Calculated properties

compound, symmetry, system, method, remark, result, experimental value
In1 Rh1 U1, "P-62m, no. 189", "(10-10) face, 18.5 Å thick film", DFT-LDA, -, work function 3.6 eV, -
Sc4FeTe, C2/c, "(001) surface, 10.1 Å film", DFT-LDA, doubtful: it includes the strain energy of another functional's geometry, surface energy 1.4 J/m², -
Ag1 Sb2 Te4, "R-3m, no. 166", "atomically thin sheet, 2L", r2SCAN+D3(BJ), -, cleavage energy 0.4 J/m², -
F1 Se2 Sr1 Y1, "P4/nmm, no. 129", -, mBEEF, doubtful: it includes the strain energy of another functional's geometry, formation energy -2.7 eV per atom, -
C2 Ge7 Si7, "P1, no. 1", "O dopant on a C site (O(C)) (next to 4 Si), sublattice concentration 1/4", HSE, -, substitution energy -3.5 eV, -
Nb2 Pd1 Te6, "C2/m, no. 12", "atomically thin sheet, 1L", r2SCAN+D3(BJ)-ATM, -, formation energy -0.4 eV per atom, -
O6 V2 W1, "P42/mnm, no. 136", -, r²SCAN, -, net spin moment of the cell 8 μB; largest spin moment on one atom 1.565 μB, "ordered moment 0.9 μB (for V, neutron powder diffraction)"
Hf5 Pd3, "P4/mmm, no. 123", -, r2SCAN+SOC, -, theoretical band gap 0.0 eV, -
Al1 Hf6 Mo1, "C2/m, no. 12", -, r²SCAN, -, density of states within about 0.4 eV of the Fermi level 0.850 states/eV per atom, -
Al1 Ni5, "Pmmn, no. 59", -, GGA-PBEsol, -, bulk modulus 213 GPa, -
Cu2 Ga9 Y3, "C2/m, no. 12", "Sn dopant on a Ga site (Sn(Ga)) (6-fold site), sublattice concentration 1/18", DFT-LDA, -, density of states within about 0.4 eV of the Fermi level 0.316 states/eV per atom, -
In8 Mg2 Ni1, "P4/mmm, no. 123", "neutral B at an interstitial site (B(i)), supercell size: 33 atoms", GGA-PBEsol, -, density of states within about 0.4 eV of the Fermi level 0.420 states/eV per atom, -
I6 Mg1 Pb2, "C2/m, no. 12", "atomically thin sheet, 1L", vdW-DF-C09, -, theoretical smallest direct gap 3.026 eV, -
Hf2CN, P4/nmm, "(110) surface, 4.6 Å film", r²SCAN, -, mean distance to the nearest neighbour 2.192 Å; distance between the film's outermost nuclei 2.385 Å; shortest distance between two atoms 2.134 Å, -
Ca1 O5 Se2, "C2/c, no. 15", -, MACE-MPA-0 (machine-learned potential), -, lowest optical phonon at the zone centre (negative if imaginary) -38.07 cm⁻¹, -
Hf1 S8 Ti2 Zr1, "P2/m, no. 10", -, rev-vdW-DF2, -, formation energy -1.6 eV per atom, -